First-principles data

Q: What does Hartree-Fock give for FeC2N2S2 (space group #2)?
A: The maximum site-projected spin moment is 1.822 μ_B.
Experimentally, FeC2N2S2 (C2/m) has an ordered moment of 4.95 μB (for Fe, 10 K, neutron powder diffraction).

Q: What does mBJ give for NiRe2O8 (space group #164) (+3% (0001) biaxial strain)?
A: The maximum site-projected spin moment is 1.830 μ_B.

Task: estimate the DFT-r2SCAN result for BaSrCrTaO6 (space group #216) (remark: not the ground state).
Answer: maximum site-projected spin moment 2.523 μ_B

Q: What does TM give for Ag2RuBr6 (space group R-3)?
A: The maximum site-projected spin moment is 1.066 μ_B.